Computed values

1. In2Eu in Imma: N12 calculated VBM–CBM gap 0.00 eV
2. Cd2Pt3Fe in P4/mmm: r2SCAN calculated VBM–CBM gap 0.00 eV
3. Co2Al3Mo3 in Pmm2: MACE-MPA-0 (machine-learned potential) (remark: without LO-TO splitting) maximum zone-center phonon frequency (no LO-TO splitting) 285 1/cm
4. Sc3Te4 in I-43d, keeping the Np3Te4 lattice: HISS calculated VBM–CBM gap 0.00 eV
5. PbGe4Se3Te2 in I4mm: MACE-MPA-0 (machine-learned potential) formation enthalpy -0.21 eV per atom
6. Ga3Co2Mn in P4/mmm: MS-B86bl total magnetic moment per atom 0.44 Bohr magnetons per atom
7. Au5Zn3 in P4/mmm, at 20 GPa: optPBE-vdW electronic density of states near the Fermi level (within about 0.2 eV) 0.230 states/eV per atom
8. PdBaCl6 in R-3m: r2SCAN+D3(BJ) (remark: doubtful) atomic volume 25.1 A^3/atom
9. VNO2F6 in C2/m: BEEF-vdW formation enthalpy -1.90 eV per atom
10. Pt5Cr in Cmmm: r2SCAN electronic density of states near the Fermi level (within about 0.2 eV) 1.224 states/eV per atom, spin polarization near the Fermi level 38.23 %, maximum local spin moment 3.060 Bohr magnetons
11. antiperovskite TlY3C in Pm-3m: PET-OMat-S (machine-learned potential) bulk modulus 76 GPa
12. C8H4N2 in P21/c, at 1.5 GPa: rVV10 atomic volume 10.0 A^3/atom; vs observed: C8H4N2 (P21/c) at ambient pressure: volume 11.77 Å³/atom (293 K, diffraction)
13. CaSnO3 (calcium tin oxide) in R-3, sheared by +1.5% between the [1-100] and [11-20] axes: SevenNet-0 (machine-learned potential) total energy per atom referenced to zero strain 0.525 meV per atom, τ 0.808 GPa
14. AlMn3Ta2 in Cmmm, (001)-plane biaxial strain: +2.4%, cell clamped out of plane: r2SCAN total magnetic moment per atom 0.70 Bohr magnetons per atom
15. Na2FeBr4 in Cmmm, spins parallel: HLE17 maximum local spin moment 3.551 Bohr magnetons
16. Bi2O2Se (bismuth oxyselenide) in I4/mmm, [100] axis strained uniaxially by -0.8%: r2SCAN hole eff. mass (directional harmonic avg.) 0.508 m_e, total energy per atom referenced to zero strain 0.527 meV per atom, σ (uniaxial, tension positive) -1.030 GPa; vs observed: unstrained Bi2O2Se (I4/mmm): hole mass 2.41 m_e (single crystal, longitudinal, ARPES)
17. Rb4AuI2Cl in Imma: PET-OMat-S (machine-learned potential) bulk modulus 9 GPa
18. Sc6ZrSnO2 in Cm: r2SCAN electronic density of states near the Fermi level (within about 0.2 eV) 0.917 states/eV per atom, Hill-averaged shear modulus GH 40.59 GPa, polycrystalline Young's modulus (Hill) 105.7 GPa, νH 0.302, longitudinal sound velocity vl (polycrystalline) 5.606 km s⁻¹, aggregate shear-wave velocity VS 2.985 km s⁻¹
19. W5Ta2 in C2/m, under biaxial strain of +1% in the (001) plane: EAM (force field) total energy per atom referenced to zero strain 4.589 meV per atom, average of the two in-plane principal stresses (tension taken as positive) 4.431 GPa
20. Al2Cu2AgRh3 in Pmmm, [010] axis strained uniaxially by +1.6%: LDA (VWN) electronic density of states near the Fermi level (within about 0.2 eV) 0.378 states/eV per atom
21. OsAsSe in P21/c: r2SCAN atomic volume 17.9 A^3/atom
22. ordered Hf0.5Zr0.25Ti0.25N in Pmmm: HSE12s electronic density of states near the Fermi level (within about 0.2 eV) 0.289 states/eV per atom, Hill-averaged shear modulus GH 181.0 GPa, polycrystalline Young's modulus (Hill) 450.0 GPa, νH 0.243, longitudinal sound velocity vl (polycrystalline) 7.176 km s⁻¹, aggregate shear-wave velocity VS 4.182 km s⁻¹
23. Sn4CuNi2Co in P3m1: r2SCAN electronic density of states near the Fermi level (within about 0.2 eV) 0.556 states/eV per atom
24. Ag3Ta in P4/nmm: r2SCAN crystallographic density Dx 12.04 g/cc, mean distance to the closest neighbouring atom 2.836 Å, unit-cell parameter a 2.836 Å, lattice constant c 17.31 Å, average nearest-neighbor distance at the 12-coordinate Ta site 2.939 Å
25. LiCdInSe3 in Cm: MACE-MPA-0 (machine-learned potential) Hill-averaged shear modulus GH 14.01 GPa, polycrystalline Young's modulus (Hill) 36.68 GPa, νH 0.309, longitudinal sound velocity vl (polycrystalline) 3.294 km s⁻¹, aggregate shear-wave velocity VS 1.733 km s⁻¹, Debye temperature from elastic wave velocities 190.1 K
26. W3CrTa4N4 in I4mm: HISS atomic volume 11.9 A^3/atom
27. Zn3NiLa2 in Pmm2: MACE-MPA-0 (machine-learned potential) formation enthalpy -0.36 eV per atom
28. As4Se2S3 in C2/c: MGGAC strong-absorption edge at α = 10 × 10⁴ cm⁻¹ 2.220 eV, reflectance at 589 nm 30.61 %, RI at 589 nm 3.451, RI at 193 nm 2.040, extinction coefficient κ (λ = 193 nm) 1.748
29. Al2Co4FeCr in R-3m: SevenNet-0 (machine-learned potential) atomic volume 11.6 A^3/atom
30. PtRh5Fe2 in I4/mmm, under biaxial strain of +3% in the (001) plane: PET-OMat-S (machine-learned potential) atomic volume 14.2 A^3/atom
31. Ir3PuB2 in P6/mmm: r2SCAN total magnetic moment per atom 0.88 Bohr magnetons per atom
32. IrZrSi in Pnma: HSE06 (remark: doubtful: it includes the strain energy of another functional's geometry) total-energy difference E − E_P-62m -30.35 meV per atom